{"compound": "BiLi3O4", "space_group": "No. 31", "method": "PET-OMAD-S (machine-learned potential)", "V/N [Å^3/atom]": 11.9}
{"compound": "LaScSe3", "space_group": "P3m1", "method": "SevenNet-l3i5 (machine-learned potential)", "remark": "doubtful: it relaxed to a cell whose proportions differ from the given one's by over 8%", "lowest zone-center optical phonon frequency (negative if imaginary) [cm-1]": 42.64}
{"compound": "TaTiCa2O6", "space_group": "No. 123", "method": "DFT (PBE)", "heat of formation [eV/atom]": -3.03}
{"compound": "auricupride (Cu3Au)", "method": "r2SCAN meta-GGA", "electronic DOS in a window of about ±0.2 eV centered on the Fermi energy [states/eV per atom]": 0.276}
{"compound": "ordered Zr0.5Ti0.5N", "space_group": "No. 156", "method": "DFT (PBEsol)", "electronic DOS in a window of about ±0.4 eV centered on the Fermi energy [states/eV per atom]": 0.358}
{"compound": "B2 cobalt monoaluminide", "space_group": "No. 221", "method": "EAM (force field)", "GH [GPa]": 30.33, "VRH-averaged elastic modulus E [GPa]": 84.49, "single-crystal elastic constant C11 [GPa]": 140.6, "single-crystal elastic constant C12 [GPa]": 126.8, "single-crystal elastic constant C44 [GPa]": 71.41, "experiment": "Young's modulus 294 GPa (B2)"}
{"compound": "HfSnO4", "space_group": "No. 113", "system": "-1.5% uniaxial strain along [110]", "method": "DFT (PBEsol)", "harmonic average of the effective mass of holes over crystal directions [m_0]": 1.690, "E(ε) − E(0) [meV/atom]": 3.359, "σ_uniaxial (tensile > 0) [GPa]": -5.534}
{"compound": "kyanite (Al2SiO5)", "space_group": "P-1", "method": "DFT (PBE)", "V/N [Å^3/atom]": 9.6, "experiment": "volume 9.17 Å³/atom (298 K, diffraction)"}